Simulation summary

HfMo4Zr (F-43m, #216), under an applied pressure of 10 GPa; DFT-PBE; density of states within about 0.2 eV of the Fermi level 0.539 states/eV per atom
thallium chloride (Fm-3m, #225), under +2.25% shear between [110] and [001]; DFT (LDA); theoretical smallest direct gap 2.278 eV [experiment: unstrained TlCl (CsCl structure, Pm-3m): smallest direct gap 3.41 eV (4.2 K, X6+ to X6-)]
Cd2STe (P3m1), +3% biaxial strain in the (0001) plane, other dimensions held; Stillinger-Weber (force field); lowest optical phonon at the zone centre (negative if imaginary) 70.62 cm⁻¹
Ag2In2SnSb (P-4m2); DFT-PBEsol; volume 24.4 Å³ per atom
NbO6Pb2Ru (P4/mmm, #123); DFT-PBE; net magnetic moment 0.11 μB per atom
Ag2S4SnSr (C2/m, #12); DFT-r2SCAN; density 5.276 g/cm³; mean distance to the nearest neighbour 2.672 Å; lattice constant a 12.50 Å; lattice constant b 3.943 Å; lattice constant c 7.153 Å; β of the conventional cell 100.7 °
zinc-blende InP (F-43m), +1.5% biaxial strain in the (001) plane; DFT-PBEsol; lowest optical phonon at the zone centre (negative if imaginary) 290.9 cm⁻¹
In8S3Se3Te2 (P3m1, #156); r²SCAN+rVV10; theoretical band gap 0.72 eV
Ba5Cr5O14 (C2/m, #12); PBE+U; largest spin moment on one atom 2.870 μB [experiment: Ba5Cr5O14 (5-layer polytype, P-3m1): ordered moment 2.1 μB (for Cr, 5 K, neutron powder diffraction)]
Cu6GaSn (Pmm2, #25), biaxial ε∥ = -1.6%, (001) plane; PET-OMAD-S (machine-learned potential); volume 12.7 Å³ per atom
MnCoSe (F-43m), on the lattice of MnCoTe; DFT (LDA); theoretical band gap 0.00 eV
niobium phosphide (I4_1md, #109), under an applied pressure of 5 GPa; optB88-vdW; volume 15.8 Å³ per atom
HfTi4N5 (R-3m), +0.75% uniaxial strain along [11-20]; DFT-PBE; density of states within about 0.2 eV of the Fermi level 0.417 states/eV per atom; energy relative to the unstrained cell 0.698 meV/atom; uniaxial stress, positive in tension 3.049 GPa
Mn4Si4Y (P4_2/n, #86); DFT-PBE; largest spin moment on one atom 0.280 μB
beta-Cu2P2O7 (C2/m), -1% biaxial strain in the (100) plane; DFT-PBEsol (remark: not the ground state); density of states within about 0.4 eV of the Fermi level 0.176 states/eV per atom; spin polarisation near the Fermi level -18.88 %; largest spin moment on one atom 0.604 μB; energy relative to the unstrained cell 1.551 meV/atom; mean in-plane stress, positive in tension -1.901 GPa
AlGa3O6 (Cm, #8), under an applied pressure of 4 GPa; DFT-PBE; lattice constant a 12.24 Å; lattice constant b 3.036 Å; lattice constant c 5.788 Å; density 5.271 g/cm³; mean distance to the nearest neighbour 1.842 Å
MgO6PtSr3 (R-3c, #167), -2.4% uniaxial strain parallel to [1-100]; HSE06@PBE; theoretical smallest direct gap 4.277 eV
awaruite (FeNi3), biaxial ε∥ = +2.4%, (001) plane; DFT-PBE; volume 11.4 Å³ per atom [experiment: unstrained FeNi3 (Pm-3m): volume 11.14 Å³/atom (diffraction)]
CaB2SnO6 (R-3); SevenNet-l3i5 (machine-learned potential); volume 11.4 Å³ per atom [experiment: volume 10.96 Å³/atom (diffraction)]
As7Ga8P (P3m1, #156), ε_biax = -2.4% in the (0001) plane, all other strains zero; PET-MAD-S 1.6+D3(BJ) (machine-learned potential) (remark: without LO-TO splitting); highest zone-center phonon frequency 378 cm⁻¹
CuMn5Se6 (R-3, #148); MACE-MPA-0 (machine-learned potential) (remark: not the ground state); bulk modulus 56 GPa
AlInO3 (R32, #155), +0.75% uniaxial strain parallel to [0001]; SevenNet-0 (machine-learned potential); energy relative to the unstrained cell 0.394 meV/atom; uniaxial stress, positive in tension 1.554 GPa
Cd5MgS5Se (P31m, #157); PBEsol+D3(BJ); hole mass (harmonic mean over directions) 0.377 m_e
C2Ge5Si5Sn2 (R3m, #160); DFT-PBE; density of states within about 0.4 eV of the Fermi level 0.119 states/eV per atom